formula  space group  expt.  theory  result
yttrium orthoborate  Cmcm  YBO3 (monoclinic pseudo-vaterite, C2/c): bulk modulus 164 GPa (high-pressure powder XRD)  DFT-r2SCAN  pressure derivative of the highest mode frequency 5.7 cm-1/GPa; −∂ln ν/∂ln V for the topmost phonon mode 0.81; lowest Grüneisen parameter among modes from 50 cm-1 upward 0.38; B0 173 GPa
CuFeF6  R-3  -  r²SCAN+U  pressure derivative of the highest mode frequency 1.2 cm-1/GPa; −∂ln ν/∂ln V for the topmost phonon mode 0.06; lowest Grüneisen parameter among modes from 50 cm-1 upward -0.16; B0 29 GPa
AgGaTeS  Cc  -  r²SCAN+rVV10  pressure derivative of the highest mode frequency 8.9 cm-1/GPa; −∂ln ν/∂ln V for the topmost phonon mode 1.55; lowest Grüneisen parameter among modes from 50 cm-1 upward 0.1; B0 58 GPa
ZnGaON  Pca21  -  DFT-r2SCAN  pressure derivative of the highest mode frequency 5.1 cm-1/GPa; −∂ln ν/∂ln V for the topmost phonon mode 1.22; lowest Grüneisen parameter among modes from 50 cm-1 upward -0.8; B0 170 GPa
CuNbO3  C2/m  -  DFT-r2SCAN  pressure derivative of the highest mode frequency -1.9 cm-1/GPa; −∂ln ν/∂ln V for the topmost phonon mode -0.08; B0 38 GPa
6H-Ba3LuRu2O9  -  -  DFT-r2SCAN  pressure derivative of the highest mode frequency 8.0 cm-1/GPa; −∂ln ν/∂ln V for the topmost phonon mode 1.37; lowest Grüneisen parameter among modes from 50 cm-1 upward 0.47; B0 134 GPa
Zr5AlSb3  P63/mcm  -  DFT-r2SCAN  pressure derivative of the highest mode frequency 3.6 cm-1/GPa; −∂ln ν/∂ln V for the topmost phonon mode 1.20; lowest Grüneisen parameter among modes from 50 cm-1 upward 0.8; B0 117 GPa
Ho(CH3ON)2(HCO2)3  C2  -  DFT-r2SCAN  pressure derivative of the highest mode frequency 5.3 cm-1/GPa; −∂ln ν/∂ln V for the topmost phonon mode 0.06; B0 38 GPa
Sr6N2Te3  I4/mmm  -  r²SCAN+rVV10  pressure derivative of the highest mode frequency 5.2 cm-1/GPa; −∂ln ν/∂ln V for the topmost phonon mode 0.45; lowest Grüneisen parameter among modes from 50 cm-1 upward 0.44; B0 41 GPa
M'-erbium orthotantalate  -  -  DFT-r2SCAN  pressure derivative of the highest mode frequency 3.0 cm-1/GPa; −∂ln ν/∂ln V for the topmost phonon mode 0.58; lowest Grüneisen parameter among modes from 50 cm-1 upward -1.43; B0 155 GPa
lutetium carbodiimide  R-3c  -  DFT-r2SCAN  pressure derivative of the highest mode frequency 10.2 cm-1/GPa; −∂ln ν/∂ln V for the topmost phonon mode 0.31; lowest Grüneisen parameter among modes from 50 cm-1 upward -3.6; B0 70 GPa
Zr5Sb3As  P63/mcm  -  DFT-r2SCAN  pressure derivative of the highest mode frequency 2.9 cm-1/GPa; −∂ln ν/∂ln V for the topmost phonon mode 1.26; lowest Grüneisen parameter among modes from 50 cm-1 upward 0.8; B0 117 GPa